{"formula": "3R-copper(I) aluminate", "case": "under biaxial strain of +1% in the (101̄0) plane", "xc": "DFT-LDA", "volume [Å³ per atom]": 9.7, "expt.": "unstrained CuAlO2 (R-3m): volume = 10.04 Å³/atom (diffraction)"}
{"formula": "Al1 Cu3", "sg": "Pmmm", "xc": "r2SCAN meta-GGA", "volume [Å³ per atom]": 12.1}
{"formula": "Al1 In2 P1 Sb2", "sg": "P1", "xc": "r2SCAN0+SOC", "volume [Å³ per atom]": 29.2}
{"formula": "mercury(II) selenide", "sg": "P4₂/mnm", "xc": "r2SCAN meta-GGA", "volume [Å³ per atom]": 31.1, "expt.": "HgSe (F-43m): volume = 27.98 Å³/atom (diffraction)"}